DFT results

In the lab, NbO2 (I41/a) shows a volume of 11.68 Å³/atom (diffraction).
Q: What does r²SCAN give for NbO2 (P21/c) (no spin)?
A: The volume is 11.7 Å³/atom.

Task: estimate the r²SCAN result for the (310) surface of CaSc2O4 (Pmmn).
Answer: surface energy 1.14 J/m2

Task: estimate the r²SCAN+rVV10 result for triclinic BiB2Se6 (P-1).
Answer: density 4.72 g/cm³, energy above competing phases 38 meV/atom and cohesive energy 3.68 eV/atom

Q: What does r²SCAN give for monoclinic YSr4CsAs4 (Cc)?
A: The calculated band gap is 0.78 eV.

Q: What does r²SCAN give for hexagonal Pt3NiCoMo2 (P63/mmc)?
A: The largest atomic moment is 2.08 μB, the magnetisation is 0.20 T, the size of the spin polarisation at Fermi level is 27 % and the lead of parallel spins over the best other order is 15 meV per magnetic atom.

Q: What does r²SCAN+rVV10 give for monoclinic CrPoI (P21/m)?
A: The net moment is 0.00 μB/atom.

Q: What does r²SCAN+rVV10 give for hexagonal Nb3TiSe6 (P6322)?
A: The density is 6.49 g/cm³, the energy above competing phases is -21 meV/atom, the cohesive energy is 5.30 eV/atom and the states at Fermi level is 0.04 per eV per atom.

Task: estimate the HSE06 result for tetragonal VCaO3 (P4mm).
Answer: calculated band gap 2.59 eV

Q: What does r²SCAN give for orthorhombic AuNiB (Pmmn)?
A: The density is 13.25 g/cm³, the energy above competing phases is 14 meV/atom, the cohesive energy is 4.91 eV/atom and the states at Fermi level is 0.28 per eV per atom.

Q: What does r²SCAN give for hexagonal RuFe3Nb2 (P63/mmc)?
A: The volume is 14.1 Å³/atom.

Task: estimate the r²SCAN+rVV10 result for the (110) surface of Ca2CdO3 (I4/mmm).
Answer: surface energy 0.93 J/m2

When Fe2Sr2O5 (Pnma) is measured, the ordered moment is 4.5 μB (for Fe, 77 K).
Q: What does r²SCAN+U give for brownmillerite Fe2Sr2O5 (Pbcm)?
A: The largest atomic moment is 3.90 μB, the magnetisation is 0.00 T and the lead of parallel spins over the best other order is -238 meV per magnetic atom.